| Compound | Space group | Case | Method | Remark | Calculated band gap [eV] | experimental value |
|---|---|---|---|---|---|---|
| wurtzite LiBr | P63mc | - | HSE06 | - | 6.2 | LiBr (Fm-3m): band gap 7.6 eV |
| As2 S1 Sc3 | #12 | - | r²SCAN+rVV10 | - | 0.0 | - |
| Br2 Cl1 Sc1 | #12 | - | HSE06+D3 | - | 4.1 | - |
| AgAl5S8 | F-43m | - | HSE06 | - | 2.4 | - |
| Al6 O11 Sr2 | #58 | - | HSE06 | - | 6.0 | - |
| wurtzite MgS | - | - | GW (G0W0@r²SCAN) | - | 5.6 | - |
| Ag1 Dy1 In2 | #139 | - | r²SCAN | 4f levels left out | 0.0 | - |
| Cd3BeTe4 | I-42m | - | DD-r²SCANH with spin-orbit coupling | - | 2.1 | - |
| GaAl7N8 | Cm | - | DD-r²SCANH with spin-orbit coupling | - | 6.2 | - |
| wurtzite-stannite Ag2HgGeS4 | - | - | DD-r²SCANH with spin-orbit coupling | - | 1.5 | - |
| Cu2MgSiTe4 | I-42m | - | DD-r²SCANH with spin-orbit coupling | - | 1.4 | - |
| Bi1 La1 O3 | #161 | - | DD-r²SCANH with spin-orbit coupling | - | 4.5 | - |
| Au2 B1 Ga1 S4 | #82 | - | r²SCAN+rVV10 | - | 0.9 | - |
| sillenite-type Bi12TiO20 | - | - | r²SCANh | - | 3.6 | band gap 3.1 eV (optical absorption edge) |
| Ca2PF | Pnma | - | HSE06 | - | 1.7 | - |
| Cd1 Cu2 S2 Se2 Si1 | #5 | - | DD-r²SCANH with spin-orbit coupling | - | 1.9 | - |
| Li2 Ni1 O3 | #12 | - | r²SCAN | - | 1.5 | - |
| Ag1 Al2 Cu1 Te4 | #82 | - | an optimally tuned hybrid with spin-orbit coupling | - | 2.3 | - |
| Ba2 La1 O6 Sb1 | #148 | - | DD-r²SCANH with spin-orbit coupling | - | 7.1 | - |
| Ag2 K1 S4 Sb1 | #121 | - | HSE06 | - | 1.3 | - |
| Cu1 In1 Y1 | #189 | - | r²SCAN+rVV10 | - | 0.0 | - |
| Ag1 Gd1 Te2 | #113 | - | HSE06 | - | 1.6 | - |
| BiSnTe3 | R3m | - | r²SCAN+rVV10 | - | 0.0 | - |
| B2 Mg1 O4 | #15 | - | r²SCAN | - | 7.6 | - |
| Sc3Ga5O12 | Ia-3d | - | HSE06 | - | 5.5 | - |
| Nd2 O7 Si2 | #12 | - | HSE06 | 4f levels left out | 6.2 | - |
| F6 H2 In2 Mg1 | #12 | NSP calculation | r²SCAN+rVV10 | - | 4.2 | - |
| Al2PN | I-42d | - | r²SCAN | - | 1.9 | - |
| Y2Be2SiO7 | P-421m | - | DD-RSH-CAM with spin-orbit coupling | - | 8.7 | - |
| WF6 | Pnma | - | r²SCAN+rVV10 | - | 5.6 | - |
| CsGdSiS4 | P212121 | - | HSE06 | - | 3.9 | - |
| CdZn4O5 | I-4m2 | - | an optimally tuned hybrid with spin-orbit coupling | - | 2.3 | - |